r²SCAN+U predicts that Cr1 F6 Ni1 (space group I4/m) has a largest atom-resolved magnetic moment of 1.74 μ_B, a magnetic polarization J of 0.44 T and an energy of the lowest non-ferromagnetic order relative to the ferromagnetic state of 12 meV per magnetic atom.

r²SCAN predicts that Fe1 I1 Y1 (space group P-3m1) (remark: the magnetic order is undecided) has a largest atom-resolved magnetic moment of 1.85 μ_B, a magnetic polarization J of 0.16 T, a magnitude of the spin polarization at the Fermi level of 65 % and an energy of the lowest non-ferromagnetic order relative to the ferromagnetic state of 0.0 meV per magnetic atom.

PBE predicts that Eu2 F2 N1 (space group P-3m1) has a largest atom-resolved magnetic moment of 6.35 μ_B, a magnetic polarization J of 1.87 T, a magnitude of the spin polarization at the Fermi level of 100 % and an energy of the lowest non-ferromagnetic order relative to the ferromagnetic state of 1 meV per magnetic atom.

r²SCAN gives Fe1 La1 Rb8 (space group Cmcm) a largest atom-resolved magnetic moment of 2.90 μ_B and a magnitude of the spin polarization at the Fermi level of 2 %.

r²SCAN+U predicts that Fe4 Na1 O8 V1 (space group C2/m) has a largest atom-resolved magnetic moment of 3.95 μ_B, a magnetic polarization J of 0.15 T and an energy of the lowest non-ferromagnetic order relative to the ferromagnetic state of -217 meV per magnetic atom.

r²SCAN+U gives nickel trifluoride (space group P212121) a largest atom-resolved magnetic moment of 1.03 μ_B, a magnetic polarization J of 0.29 T and an energy of the lowest non-ferromagnetic order relative to the ferromagnetic state of 20 meV per magnetic atom.

Measurements on BaCr2As2 (I4/mmm) find an ordered moment of 1.88 μB (ThCr2Si2 type tetragonal, for Cr, 2 K, powder neutron diffraction). r²SCAN+rVV10 gives BaCr2As2 (space group I4/mmm) a largest atom-resolved magnetic moment of 3.14 μ_B, a magnetic polarization J of 0.00 T, a magnitude of the spin polarization at the Fermi level of 0.0 % and an energy of the lowest non-ferromagnetic order relative to the ferromagnetic state of -218 meV per magnetic atom.

r²SCAN gives Ti3O (space group I4/mmm) a largest atom-resolved magnetic moment of 0.35 μ_B, a magnetic polarization J of 0.00 T, a magnitude of the spin polarization at the Fermi level of 0.0 % and an energy of the lowest non-ferromagnetic order relative to the ferromagnetic state of -6 meV per magnetic atom.

r²SCAN+U gives Ag2 F15 V2 (space group C2/m) (remark: the magnetic order is undecided) a largest atom-resolved magnetic moment of 0.58 μ_B, a magnetic polarization J of 0.04 T and an energy of the lowest non-ferromagnetic order relative to the ferromagnetic state of 0.0 meV per magnetic atom.

r²SCAN gives Hf5CoIn3 (space group P63/mcm) a largest atom-resolved magnetic moment of 1.00 μ_B, a magnetic polarization J of 0.06 T, a magnitude of the spin polarization at the Fermi level of 8 % and an energy of the lowest non-ferromagnetic order relative to the ferromagnetic state of 1 meV per magnetic atom.

r²SCAN+rVV10 gives TlMn3AlO8 (space group R3m) (remark: the magnetic order is undecided) a largest atom-resolved magnetic moment of 2.54 μ_B, a magnetic polarization J of 0.57 T and an energy of the lowest non-ferromagnetic order relative to the ferromagnetic state of 0.0 meV per magnetic atom.

r²SCAN gives B5 Mn4 Mo1 (space group P-1) a largest atom-resolved magnetic moment of 2.55 μ_B, a magnetic polarization J of 1.24 T, a magnitude of the spin polarization at the Fermi level of 28 % and an energy of the lowest non-ferromagnetic order relative to the ferromagnetic state of 46.4 meV per magnetic atom.

r²SCAN+rVV10 predicts that GdSiCl (space group P-3m1) has a largest atom-resolved magnetic moment of 7.03 μ_B, a magnetic polarization J of 0.00 T, a magnitude of the spin polarization at the Fermi level of 0.0 % and an energy of the lowest non-ferromagnetic order relative to the ferromagnetic state of -21 meV per magnetic atom.

r²SCAN gives NaMn2SbTe (space group I4mm) a largest atom-resolved magnetic moment of 4.16 μ_B, a magnetic polarization J of 0.00 T and an energy of the lowest non-ferromagnetic order relative to the ferromagnetic state of -350.4 meV per magnetic atom.

r²SCAN+U+rVV10 gives K3Mn2Cl7 (space group I4/mmm) a largest atom-resolved magnetic moment of 4.42 μ_B, a magnetic polarization J of 0.00 T and an energy of the lowest non-ferromagnetic order relative to the ferromagnetic state of -40 meV per magnetic atom.

As measured, Co12 Lu2 P7 (P-6) has a saturation moment per atom of 0.19 μB. r²SCAN predicts that Co12 Lu2 P7 (space group P-6) (remark: the magnetic order is undecided) has a largest atom-resolved magnetic moment of 1.23 μ_B, a magnetic polarization J of 0.30 T and a magnitude of the spin polarization at the Fermi level of 26 %.